{"compound": "rhombohedral MnZnSe2", "space_group": "R-3m", "method": "DFT-PBEsol", "remark": "not the ground state", "compression modulus [GPa]": 67, "experimental value": "Zn0.5Mn0.5Se (alloy): bulk modulus = 55 GPa (ultrasonic)"}
{"compound": "Pb3SnTe4", "space_group": "P4/mmm", "method": "DFT-PBEsol", "compression modulus [GPa]": 45}
{"compound": "orthorhombic SrPtO3", "space_group": "Cmcm", "method": "WC", "remark": "doubtful", "orientationally averaged effective hole mass (harmonic average) [m_0]": 1.908}
{"compound": "hexagonal BaS", "space_group": "P63/mmc", "method": "DFT-r2SCAN", "V/N [Å³/atom]": 32.6, "experimental value": "BaS (Fm-3m): volume = 32.58 Å³/atom (diffraction)"}
{"compound": "rhombohedral KNaNb2O6", "space_group": "R3m", "method": "DFT-PBEsol", "min. optical phonon freq. at Γ (imag. as negative) [cm⁻¹]": -30.92, "average high-frequency dielectric constant": 5.444, "polarization-averaged long-wavelength refractive index": 2.333, "Δn (ne − no)": -0.089, "experimental value": "KNaNb2O6 (alloy, Amm2): electronic permittivity = 4.8 (99% dense, 295 K, oscillator fit to infrared reflectivity and THz spectra); Na0.5K0.5NbO3 (alloy, Amm2): refractive index = 2.247 (film, at 670 nm, in the basal plane, 298 K, waveguide refractometry)"}
{"compound": "orthorhombic Fe3CoNi2Zn2N2", "space_group": "Fmmm", "method": "DFT-PBEsol", "V/N [Å³/atom]": 10.2}
{"compound": "trigonal Hf2Ta2CN3", "space_group": "P3m1", "method": "DFT-r2SCAN", "electrical resistivity at 300 K [μΩ cm]": 64.2}
{"compound": "triclinic Mg2V2O7", "system": "+1.6% uniaxial deformation along [100]", "method": "MACE-MPA-0 (machine-learned potential)", "elastic strain energy [meV atom⁻¹]": 1.031, "longitudinal stress in uniaxial tension (+) or compression (−) [GPa]": 1.643}
{"compound": "HP-Bi2O3", "space_group": "P31c", "system": "-1.6% biaxial strain in the (0001) plane", "method": "DFT-PBEsol", "theoretical Eg^dir [eV]": 1.528, "experimental value": "unstrained Bi2O3 (β, tetragonal, P-421c): band gap = 2.58 eV"}
{"compound": "rhombohedral Nb2InC", "space_group": "R-3m", "method": "DFT-r2SCAN", "N(E) within ~0.2 eV of EF [states/eV per atom]": 0.463, "mean carrier speed at the Fermi energy [10⁵ m/s]": 4.673, "isotropically averaged Drude plasma energy [eV]": 4.489, "Drude plasma frequency for light polarized in the basal plane [eV]": 4.441, "intraband plasma frequency ωp (E ∥ c) [eV]": 4.583, "direction-averaged resistivity scaling figure of merit (ρ0λ) [10⁻¹⁶ Ω m²]": 13.62}
{"compound": "tetragonal ordered Hg0.5Zn0.5Te", "space_group": "I-42d", "system": "3 GPa", "method": "N12", "remark": "without LO-TO splitting", "highest phonon wavenumber at q = 0 (without LO–TO splitting) [cm⁻¹]": 201}
{"compound": "orthorhombic Hf2ZrPd3Zn6", "space_group": "Imm2", "method": "DFT-PBEsol", "V/N [Å³/atom]": 15.6}
{"compound": "Cu2FeI4", "space_group": "I-42m", "method": "DFT-HSE06", "V/N [Å³/atom]": 33.0}
{"compound": "cubic Ba2AlVO6", "space_group": "Fm-3m", "system": "in the Sr2AlVO6 lattice", "method": "DFT-PBEsol", "average distance from each atom to its closest neighbor [angstrom]": 2.040, "Ba-site bond length averaged over the 12 nearest neighbours [angstrom]": 2.679}
{"compound": "tetragonal V3Zn", "space_group": "P4/mmm", "system": "in the V3Al lattice", "method": "DFT-PBEsol", "ρλ figure of merit for basal-plane transport [10⁻¹⁶ Ω m²]": 7.449, "out-of-plane (c-axis) ρλ product [10⁻¹⁶ Ω m²]": 12.42}
{"compound": "monoclinic Al5NP3Sb", "space_group": "Cm", "method": "DFT-r2SCAN", "V/N [Å³/atom]": 19.4}